Calculated properties

GGA-PBEsol predicts that Al4PAs3 (R3m) (+1.5% biaxial strain in the (0001) plane) has an average volume per atom of 22.8 Å3/atom. r²SCAN gives CuBiF<sub>4</sub> (#166) (under 7.5 GPa) an average volume per atom of 12.9 Å3/atom. GGA-PBEsol predicts that Cd4SSeTe2 (Pm, No. 6) ((001) plane strained biaxially by -2.4%) has an average volume per atom of 29.6 Å3/atom. MACE-MPA-0 (machine-learned potential) gives Mg3B2Se6 (Pnnm) an average volume per atom of 22.0 Å3/atom. SevenNet-l3i5 (machine-learned potential) gives Ga<sub>2</sub>PAs (#6) (-1.2% (010) biaxial strain) an average volume per atom of 21.8 Å3/atom. PET-MAD-S 1.6 (machine-learned potential) gives MgAg<sub>2</sub> (#71) an average volume per atom of 17.8 Å3/atom. revPBE predicts that RuIrCu<sub>6</sub>Al<sub>8</sub> (#65) (uniaxial strain ε = +0.5% along [100]) has an average volume per atom of 13.7 Å3/atom. rev-vdW-DF2 predicts that TiMo<sub>3</sub>Se<sub>4</sub>Te<sub>4</sub> (#6) (-1.2% (001) biaxial strain) has an average volume per atom of 23.0 Å3/atom. rigid-ion Morse (force field) predicts that SrAl<sub>2</sub>ZrO<sub>6</sub> (#155) has an average volume per atom of 10.4 Å3/atom. MEAM (force field) gives w-AlN (-2.4% (0001) biaxial strain) an average volume per atom of 10.2 Å3/atom. In the lab, unstrained AlN (P63mc) shows a volume of 10.43 Å³/atom (diffraction). PBE+D3(BJ) predicts that Mo<sub>2</sub>S<sub>3</sub>Se (#31) has an average volume per atom of 17.9 Å3/atom. GGA-PBE gives Zn<sub>2</sub>SSe (#186) an average volume per atom of 21.9 Å3/atom. r²SCAN gives Zn<sub>3</sub>TlPAs<sub>2</sub> (#187) (-0.5% (0001) biaxial strain) an average volume per atom of 21.5 Å3/atom. r²SCAN predicts that HfTa3C4 (Pm-3m) has an average volume per atom of 11.4 Å3/atom. PW91 predicts that CrTiCAs (#160) has an average volume per atom of 12.6 Å3/atom. LDA predicts that Ni<sub>3</sub>Sn<sub>4</sub> (#12) (under 3 GPa) has an average volume per atom of 16.5 Å3/atom. In the lab, Ni3Sn4 (C2/m) at ambient pressure shows a volume of 17.86 Å³/atom (diffraction). LDA predicts that fluorite-type GeO<sub>2</sub> (under 6 GPa) has an average volume per atom of 8.6 Å3/atom. In experiments on GeO2 (P42/mnm) at ambient pressure, the volume is 9.20 Å³/atom (diffraction). PET-OMat-S (machine-learned potential) predicts that NaFeO<sub>2</sub> (#12) (remark: doubtful) has an average volume per atom of 11.0 Å3/atom. In experiments on NaFeO2 (Pna21), the volume is 13.60 Å³/atom (diffraction). GGA-PBE gives SiO<sub>2</sub> (#180) (-0.8% (11-20) biaxial strain) an average volume per atom of 13.9 Å3/atom. In the lab, unstrained SiO2 (P6222) shows a volume of 13.23 Å³/atom (diffraction). PET-OMAD-S+D3(BJ) (machine-learned potential) gives CdZn<sub>7</sub>S<sub>8</sub> (#156) an average volume per atom of 19.3 Å3/atom. PET-OMat-S (machine-learned potential) gives Ge-II an average volume per atom of 19.3 Å3/atom. Experimentally, Ge (Fd-3m) has a volume of 22.63 Å³/atom (298 K, diffraction). MACE-MPA-0 (machine-learned potential) predicts that Cs<sub>2</sub>Sn<sub>2</sub>Cl<sub>3</sub>I<sub>3</sub> (#115) has an average volume per atom of 42.8 Å3/atom. PBE+D3(BJ) predicts that RhP<sub>4</sub> (#71) has an average volume per atom of 14.6 Å3/atom. PET-OMAD-S (machine-learned potential) predicts that IrAgGa6 (P-6m2) (at 4 GPa) has an average volume per atom of 16.3 Å3/atom. MEAM (force field) predicts that fcc Mg has an average volume per atom of 23.2 Å3/atom. In the lab, Mg (P63/mmc) shows a volume of 23.79 Å³/atom (diffraction). PET-OMat-S (machine-learned potential) gives Li<sub>4</sub>BaN<sub>2</sub> (#141) an average volume per atom of 15.2 Å3/atom. GGA-PBE gives La<sub>2</sub>Sb (#139) an average volume per atom of 32.9 Å3/atom. Experiment gives it a volume of 32.32 Å³/atom (diffraction). SevenNet-0 (machine-learned potential) predicts that TiTaNbCo<sub>9</sub> (#38) has an average volume per atom of 11.9 Å3/atom. GFN1-xTB (tight binding) predicts that Ti<sub>6</sub>CN<sub>5</sub> (#12) (+2.25% (100) biaxial strain) has an average volume per atom of 9.5 Å3/atom. MACE-MPA-0 (machine-learned potential) gives ZrHfO<sub>4</sub> (#123) (under 10 GPa) an average volume per atom of 10.7 Å3/atom. GGA-PBE gives Li<sub>4</sub>MnCo<sub>3</sub>O<sub>8</sub> (#12) an average volume per atom of 8.4 Å3/atom. WC gives InGa<sub>5</sub>N<sub>6</sub> (#8) an average volume per atom of 12.2 Å3/atom.